DFT results

- Nb3CN2 (space group Amm2): GGA-PBEsol average volume per atom 11.5 A^3/atom
- monoclinic TaSbO$_{5}$ (space group Pm): SevenNet-l3i5 (machine-learned potential) (remark: doubtful) average volume per atom 14.1 A^3/atom
- MgSnCSe (space group R3m), -1.6% uniaxial strain along [11-20]: RPBE average volume per atom 23.1 A^3/atom
- In3AlN4 (space group C2/m): GFN1-xTB (tight binding) average volume per atom 13.4 A^3/atom
- zircon (ZrSiO$_{4}$), -1.5% (001) biaxial strain: PET-OMat-S (machine-learned potential) average volume per atom 11.0 A^3/atom; vs lab value: unstrained ZrSiO4 (I41/amd): volume 10.91 Å³/atom (diffraction)
- orthorhombic FePdB$_{2}$ (space group Pmc2$_{1}$): GGA-PBE average volume per atom 9.2 A^3/atom
- DyRhIn5 (space group P4/mmm): GGA-PBEsol average volume per atom 22.2 A^3/atom
- monoclinic Ga$_{6}$AlInP$_{8}$ (space group Pm), -1.6% uniaxial strain parallel to [010]: GGA-PBE average volume per atom 21.3 A^3/atom
- tetragonal Sn$_{3}$C$_{2}$Ge (space group I$\bar{4}$m2): GGA-PBE average volume per atom 20.3 A^3/atom
- cubic Sc$_{3}$TiN$_{4}$ (space group Pm$\bar{3}$m): PET-OMAD-S (machine-learned potential) average volume per atom 10.6 A^3/atom
- thortveitite-type magnesium pyroarsenate, +1.5% (010) biaxial strain: GGA-PBE average volume per atom 12.5 A^3/atom; vs lab value: unstrained Mg2As2O7 (C2/m): volume 11.77 Å³/atom (diffraction)
- rhombohedral BaCO$_{3}$ (barium carbonate) (space group R3m): GGA-PBEsol average volume per atom 14.9 A^3/atom; vs lab value: BaCO3 (Pnma): volume 15.19 Å³/atom (diffraction)
- trigonal InGaP$_{2}$ (space group P3m1): GGA-PBE average volume per atom 23.6 A^3/atom
- orthorhombic VW$_{3}$Ge$_{4}$Si$_{4}$ (space group Imm2): MACE-MPA-0 (machine-learned potential) average volume per atom 14.2 A^3/atom
- Cu2InSb (space group P4/mmm): GGA-PBE average volume per atom 18.9 A^3/atom
- SnSi2O6 (space group C2), -2.4% biaxial strain in the (001) plane: GGA-PBEsol average volume per atom 13.5 A^3/atom
- monoclinic InKH$_{2}$O$_{2}$ (space group C2): GGA-PBEsol average volume per atom 13.8 A^3/atom
- orthorhombic Co$_{7}$FeNi$_{8}$ (space group Fmmm): MEAM (force field) average volume per atom 11.1 A^3/atom
- trigonal YAl$_{2}$N$_{3}$ (space group P$\bar{3}$m1): rSCAN average volume per atom 10.3 A^3/atom
- trigonal In$_{3}$Ga$_{3}$N$_{4}$As$_{2}$ (space group P3m1), +1% (10$\bar{1}$0) biaxial strain: GGA-PBE average volume per atom 17.9 A^3/atom
- trigonal CdNi$_{2}$SiO$_{6}$ (space group P$\bar{3}$m1): PET-OMat-S (machine-learned potential) (remark: doubtful: it relaxed to a cell whose proportions differ from the given one's by over 8%) average volume per atom 11.2 A^3/atom
- Ti2N2O (space group Cmc21): MACE-MPA-0 (machine-learned potential) average volume per atom 16.9 A^3/atom
- ilmenite-type manganese metagermanate, +2% uniaxial strain parallel to [0001]: GGA-PBEsol average volume per atom 10.6 A^3/atom; vs lab value: unstrained MnGeO3 (Pbca): volume 12.07 Å³/atom (diffraction)
- Na6AsPO8 (space group P23), at 7.5 GPa: GGA-PBE average volume per atom 12.6 A^3/atom
- tetragonal BaCaMoWO$_{8}$ (space group I$\bar{4}$): BLYP average volume per atom 16.0 A^3/atom
- tetragonal GeSiC$_{2}$ (space group P$\bar{4}$m2), -2.25% (001) biaxial strain: GFN1-xTB (tight binding) average volume per atom 11.5 A^3/atom
- TaNbAsP (space group Imm2), +1.6% biaxial strain in the (001) plane: GGA-PBE average volume per atom 17.1 A^3/atom
- orthorhombic LiLa$_{4}$AuO$_{8}$ (space group Cmmm): PET-OMat-S (machine-learned potential) average volume per atom 14.9 A^3/atom; vs lab value: volume 14.80 Å³/atom (diffraction)
- MgSiN2 (space group R3m): PBE+D3(BJ) average volume per atom 10.9 A^3/atom
- cubic Ba$_{2}$BiSbO$_{6}$, +2.4% (001) biaxial strain: PET-OMat-S+D3(BJ) (machine-learned potential) average volume per atom 16.6 A^3/atom; vs lab value: unstrained Ba2BiSbO6 (Fm-3m): volume 15.79 Å³/atom (diffraction)
- orthorhombic Ta$_{2}$Nb$_{3}$C$_{2}$N$_{3}$ (space group Amm2), +3.6% (001) biaxial strain: MACE-MPA-0 (machine-learned potential) average volume per atom 11.7 A^3/atom
- tetragonal NbIr (space group P4/mmm): r²SCAN average volume per atom 15.9 A^3/atom; vs lab value: volume 15.65 Å³/atom (diffraction)